r²SCAN+SOC predicts that orthorhombic Hf₃ZrMo₂Si₄ (space group Amm2, no. 38) has a mean atomic volume of 16.7 A^3/atom. HSE12 gives tetragonal Al₂SiSe (space group I4̄2d, no. 122) a mean atomic volume of 23.2 A^3/atom. r²SCAN+rVV10 gives monoclinic Cd₂SnO₄ (space group C2/m, no. 12) a mean atomic volume of 13.1 A^3/atom. Measurements on Cd2SnO4 (Pbam) find a volume of 12.51 Å³/atom (diffraction). PBEsol gives orthorhombic CsKZnSn (space group Ama2, no. 40) a mean atomic volume of 38.4 A^3/atom.